DFT results

## Ge2 Pb1 S3 (P-3m1, No. 164)
GGA-PBE results
elastic stiffness coefficient c44: 55.26 GPa
VRH Poisson's ratio: 0.219
speed of sound (longitudinal, polycrystalline): 4.500 km s⁻¹
transverse elastic wave velocity in the polycrystal: 2.699 km s⁻¹
elastic Debye temperature θ_D: 315.9 K

## rock-salt RbCl (Fm-3m, No. 225)
LDA results
volume: 32.4 Å³/atom
experiment: volume 35.63 Å³/atom (diffraction)

## Al4P3As (P-4m2), +2.25% biaxial strain in the (001) plane
GGA-PBE results
hole effective mass m_h* harmonically averaged over directions: 0.311 m0
strain-induced change in total energy: 7.843 meV atom⁻¹
half-trace of the in-plane stress tensor (compression negative): 2.571 GPa

## ordered Sn1.5Ge0.5C (I-4m2, No. 119)
GGA-PBEsol results
volume: 19.6 Å³/atom

## ordered Ge0.5Sn0.5O2 (Cmmm, No. 65)
GGA-PBEsol results
volume: 10.8 Å³/atom

## O8 Si3 Ti1 (P3m1, No. 156), +1.5% biaxial strain in the (10-10) plane
LDA results
theoretical electronic band gap: 4.00 eV

## B2 ScAl (Pm-3m), +1.2% biaxial strain in the (001) plane
GGA-PBE results
density of states N(E) averaged over approximately E_F ± 0.2 eV: 0.434 states/eV per atom
average electron speed at the Fermi level: 4.583 10⁵ m/s
strain-induced change in total energy: 1.022 meV atom⁻¹
half-trace of the in-plane stress tensor (compression negative): 0.687 GPa

## hexagonal MoP, -0.5% biaxial strain in the (0001) plane
r²SCAN results
density of states N(E) averaged over approximately E_F ± 0.2 eV: 0.360 states/eV per atom
average electron speed at the Fermi level: 6.577 10⁵ m/s
strain-induced change in total energy: 0.955 meV atom⁻¹
half-trace of the in-plane stress tensor (compression negative): -2.048 GPa

## Ag1 Al3 Cu1 (P3m1, No. 156), -0.8% biaxial strain in the (0001) plane
GGA-PBEsol results
density of states N(E) averaged over approximately E_F ± 0.4 eV: 0.280 states/eV per atom
strain-induced change in total energy: 1.146 meV atom⁻¹
half-trace of the in-plane stress tensor (compression negative): -1.481 GPa

## HfZr2TiO8 (P-42m), at 10 GPa
PET-OMAD-S (machine-learned potential) results
volume: 10.2 Å³/atom

## SnSiC2 (P3m1)
GGA-PBEsol results
density: 5.426 g/cm3
mean nearest-neighbor separation: 1.973 Å
lattice parameter along the a axis: 3.320 Å
c: 10.95 Å
mean bond length between the Sn site and its 4 nearest neighbours: 2.115 Å

## Zr2SnPtS8 (C2/m), +2.4% biaxial strain in the (100) plane, other dimensions held
GGA-PBE results
remark: doubtful
hole effective mass m_h* harmonically averaged over directions: 0.833 m0